Simulation summary

Formula, Symmetry, Case, Method, Result, experiment
bcc V, -, -, SevenNet-0 (machine-learned potential), cell volume per atom 13.5 Å³/atom, volume 13.88 Å³/atom (diffraction)
WGeSi, I4mm, -, r²SCAN, bulk modulus 210 GPa, -
AlTi2N, "P6_3/mmc, hexagonal", -, PBEsol, heat of formation -1.29 eV atom⁻¹, -
AuRu, "P-6m2, hexagonal", -, PBEsol, heat of formation 0.52 eV atom⁻¹, -
GaInScN3, "P3m1, trigonal", -, PBEsol, cell parameter a 3.163 angstrom; lattice constant c 7.629 angstrom; D_calc 6.820 g cm⁻³; avg. NN distance r_NN 2.204 angstrom; shortest Ga–neighbor distance in the first coordination shell 2.167 angstrom; maximum first-shell bond length around gallium 2.174 angstrom, -
TiWN, P4/nmm, -, r²SCAN, D(E) averaged from about 0.2 eV below to about 0.2 eV above E_F 0.828 states/eV per atom, -
MgZn2Se2Te, P3m1, on the lattice of CdZn2Se2Te, PBE+D3(BJ), electron effective mass 0.12 mₑ, -
Al2Ta3TiC2, "P3m1, trigonal", -, PBEsol, bulk modulus 191 GPa, -
Ag3Pt, "Pmmm, orthorhombic", -, r²SCAN, heat of formation -0.02 eV atom⁻¹, -
MoHf2C2N, "I4mm, tetragonal", -, PBEsol, second-order elastic constant C33 583.0 GPa; second-order elastic constant C44 139.1 GPa; Poisson's ratio (Hill) 0.239; aggregate compressional wave velocity V_P 6.657 km/s; v_t (polycrystal) 3.899 km/s; Θ_D (elastic) 574.7 K, -
altaite (PbTe), -, -, PBEsol, cell volume per atom 33.4 Å³/atom, volume 33.60 Å³/atom (diffraction)
alpha-Ti, P63/mmc, -, LDA, D(E) averaged from about 0.2 eV below to about 0.2 eV above E_F 1.081 states/eV per atom; average v_F 2.507 10⁵ m/s, -